Computed values

Sb$_{4}$AlNAs$_{4}$ [I-4, tetragonal], in the Sb$_{4}$GaNAs$_{4}$ lattice by PBEsol -> frequency of the lowest Γ-point optical mode (negative values denote imaginary frequencies) 49.72 1/cm
La3CAs [Pm-3m] by MS1 -> formation energy per atom -0.5 eV/atom
Mg$_{4}$AsSe$_{2}$Cl [I4/mmm, tetragonal] by PBEsol+D3 -> max. Γ phonon freq. (computed cell) 273.3 1/cm
Zr3C2S [P63/mmc] by PBEsol -> mean atomic volume 14 Å³/atom
Na$_{2}$GeMoN$_{4}$ [I-4, tetragonal], -0.8% uniaxial deformation along [001] by PET-OMat-S+D3(BJ) (machine-learned potential) -> strain energy per atom 0.164 meV/atom, σ (uniaxial, tension positive) -0.463 GPa
Cu$_{2}$CdSnTe$_{4}$ [I-42m, tetragonal], +0.8% uniaxial deformation along [001] by MACE-MPA-0 (machine-learned potential) (remark: without LO-TO splitting) -> ω$_{max}$(Γ) 172 1/cm [experiment: unstrained Cu2CdSnTe4 (I-42m): highest zone-centre phonon = 196 cm⁻¹ (powder, Raman)]
Hf$_{2}$Sn$_{3}$S$_{10}$ [P-3m1, trigonal], strained +3.6% in shear between [11-20] and [0001] by r2SCAN+D3(BJ) -> calculated E$_{g}$ 1.4 eV
CsGaSbH [P3m1] by HSE06 -> calculated E$_{g}$ 1.3 eV
K$_{2}$CdGeS$_{4}$ [C2, monoclinic], in the K$_{2}$CdSnS$_{4}$ lattice by HSE06 -> frequency of the lowest Γ-point optical mode (negative values denote imaginary frequencies) 59.28 1/cm
Hf2ZnC [P63/mmc] by r2SCAN+SOC -> calculated E$_{g}$ 0.0 eV
KGaGeSe$_{3}$S [P1, triclinic] by r2SCAN -> total (electronic + ionic) dielectric constant 8
zinc-blende GaSb [F-43m], -1.2% biaxial strain in the (111) plane by r2SCAN+rVV10 -> calculated E$_{g}$^dir 0.537 eV [experiment: unstrained GaSb (zincblende, F-43m): band gap = 0.7 eV (300 K)]
ZnTlAlS$_{3}$Te [P1, triclinic] by PET-OMat-S (machine-learned potential) -> formation energy per atom -0.6 eV/atom
MgTaPt$_{2}$ [P4/mmm, tetragonal] by LDA (VWN) -> DOS within ~0.2 eV of E$_{F}$ 0.377 states/eV per atom, mean Fermi speed 6.469 10⁵ m/s
Ba$_{2}$MgCd$_{3}$Ge$_{4}$ [C222, orthorhombic], ε$_{biax}$ = +1% in the (001) plane, all other strains zero by HSE06 -> DOS within ~0.2 eV of E$_{F}$ 0.248 states/eV per atom, strain energy per atom 1.714 meV/atom, mean biaxial stress (tension positive) 1.051 GPa
B2 NiMn [Pm-3m], -1.6% uniaxial strain along [110] by r2SCAN-L -> DOS within ~0.2 eV of E$_{F}$ 0.572 states/eV per atom, mean Fermi speed 3.825 10⁵ m/s, spin polarisation near the Fermi level -49.20 %, highest spin magnetic moment among all atomic sites 3.697 μB, strain energy per atom -2.260 meV/atom, σ (uniaxial, tension positive) 0.640 GPa
GaAl$_{3}$Sb$_{4}$ [P-4m2, tetragonal] by PET-OMat-S (machine-learned potential) -> mean atomic volume 30 Å³/atom
ScAgZrS$_{4}$ [Imma, orthorhombic] by PBEsol -> frequency of the lowest Γ-point optical mode (negative values denote imaginary frequencies) 59.76 1/cm, average lattice thermal conductivity at 300 K 2.465 W/m·K, average lattice thermal conductivity of the isotopically pure crystal at 300 K 2.473 W/m·K
Mg$_{3}$BN$_{3}$ [P6$_{3}$/mmc, hexagonal], -1.5% uniaxial deformation along [1-100] by SCAN0 -> calculated E$_{g}$^dir 3.391 eV
LaZn$_{5}$P [P4/mmm, tetragonal] by r2SCAN+SOC -> DOS within ~0.2 eV of E$_{F}$ 0.561 states/eV per atom
VSn2S3Se3 [R3], +1.2% biaxial strain in the (0001) plane by r2SCAN+D3(BJ) (remark: without LO-TO splitting) -> ω$_{max}$(Γ) 350 1/cm
Mg$_{2}$Zn$_{3}$Al [R-3m, rhombohedral], biaxially strained by -1.6% in the (0001) plane by r2SCAN -> length of lattice vector a 5.125 angstrom, cell length c 13.00 angstrom, mass density 4.579 g/cm^3, average nearest-neighbor distance 2.722 angstrom, min. Zn–1NN distance 2.562 angstrom, longest Zn bond length in the first coordination shell 2.623 angstrom
MgB$_{2}$SiO$_{6}$ [R-3, rhombohedral] by PET-MAD-S 1.6 (machine-learned potential) -> shear modulus (VRH average) 119.0 GPa, Young's modulus E in the Hill approximation 289.6 GPa, elastic modulus C$_{11}$ 456.8 GPa, elastic modulus C$_{12}$ 108.3 GPa, elastic modulus C$_{13}$ 56.99 GPa, elastic modulus C$_{33}$ 252.3 GPa
Lu$_{2}$O$_{2}$S [P-3m1, trigonal] by WC (remark: doubtful: it includes the strain energy of another functional's geometry) -> formation energy per atom -3.2 eV/atom
Au$_{4}$Ag$_{2}$ZnCd [I4/mmm, tetragonal] by PET-MAD-S 1.6 (machine-learned potential) -> formation energy per atom -0.1 eV/atom
Ca4RuIrRh2N4 [Fmmm, orthorhombic] by HSE06 -> calculated E$_{g}$ 0.0 eV
TaNb$_{3}$Mo$_{3}$Pt [Pmmm, orthorhombic] by MACE-MPA-0 (machine-learned potential) -> incompressibility 242 GPa
Ba$_{2}$AlNbO$_{6}$ [Fm-3m, cubic], +3% uniaxial deformation along [111], cell otherwise fixed by HSE06 -> calculated E$_{g}$ 4.3 eV
Ba$_{3}$SrN$_{4}$Cl$_{2}$ [P1, triclinic] by LDA -> mean atomic volume 21 Å³/atom
Pt$_{7}$Au [Fm-3m, cubic] by MS2 -> calculated E$_{g}$ 0.0 eV
Nb5Mo3 [P4/mmm], at 1.5 GPa by r2SCAN+SOC -> DOS within ~0.2 eV of E$_{F}$ 0.751 states/eV per atom
GaPbIO$_{6}$ [P312, trigonal] by r2SCAN -> formation energy per atom -1.1 eV/atom